{"formula": "F₂V", "sg": "No. 136", "xc": "DFT-PBE", "mass density [g/cc]": 3.87, "formation energy ΔEcp relative to the most competing phases [meV per atom]": 102, "E_coh per atom [eV/atom]": 5.02, "measured": "density 3960 kg/m³ (tetragonal)"}
{"formula": "CaH₂", "sg": "No. 225", "xc": "DFT-HSE06", "calculated minimum direct energy gap [eV]": 4.17}
{"formula": "GdS₃Sc", "sg": "No. 62", "xc": "DFT-PBE", "formation enthalpy [eV/atom]": -2.02}
{"formula": "LiN₃", "sg": "No. 166", "xc": "DD-r2SCANH", "calculated energy band gap [eV]": 6.92}
{"formula": "F₅RbXe", "sg": "No. 44", "xc": "DFT-r2SCAN", "mass density [g/cc]": 3.44, "formation energy ΔEcp relative to the most competing phases [meV per atom]": 21, "E_coh per atom [eV/atom]": 2.08}
{"formula": "S₃Tm₂", "sg": "No. 148", "xc": "the Hubbard-I limit (on PBEsol, with multiplets scaled to measurement)", "f-ion oxidation state (Hubbard-I)": 3, "valence-band-to-f charge-transfer energy in the Hubbard-I approximation [eV]": 3.5}
{"formula": "AlO₆RuSr₂", "sg": "No. 225", "xc": "r2SCAN+rVV10", "total magnetic moment per atom [Bohr magnetons per atom]": 0.00}
{"formula": "AsCsMn₄S₃", "sg": "No. 38", "xc": "DFT-r2SCAN", "total magnetic moment per atom [Bohr magnetons per atom]": 0.00}